First-principles data

In the lab, Si0.5Ge0.5 (diamond-type random alloy, Fd-3m) shows a highest zone-centre phonon of 490 cm⁻¹ (film, 300 K, Raman scattering). With PET-MAD-S 1.6 (machine-learned potential), we obtain for wurtzite SiGe (remark: without LO-TO splitting) a top zone-centre optical mode of 414 cm-1.

With PET-OMat-S (machine-learned potential), we obtain for CdHgZnSe3 (Imm2) (remark: without LO-TO splitting) a top zone-centre optical mode of 192 cm-1.

Calculations on VPtSi (F-43m) with DFT-PBEsol (remark: without LO-TO splitting) yield a top zone-centre optical mode of 291 cm-1.

With PET-OMAD-S (machine-learned potential), we obtain for Ga4I7 (R-3m) (remark: without LO-TO splitting) a top zone-centre optical mode of 227 cm-1.

Calculations on MoAl2 (P4/mmm) (-1.5% biaxial strain in the (001) plane) with DFT-PBE (remark: without LO-TO splitting) yield a top zone-centre optical mode of 389 cm-1.

With DFT (r2SCAN), we obtain for GeSi3O8 (Immm) (-1.5% biaxial strain in the (010) plane) (remark: without LO-TO splitting) a top zone-centre optical mode of 978 cm-1.

With optB88-vdW, we obtain for Hg5Se4Te (Imm2) (remark: without LO-TO splitting) a top zone-centre optical mode of 164 cm-1.

With MACE-MPA-0+D3(BJ) (machine-learned potential), we obtain for a sheet of WMoS4 (+0.5% biaxial strain in its plane) (remark: without LO-TO splitting) a top zone-centre optical mode of 448 cm-1.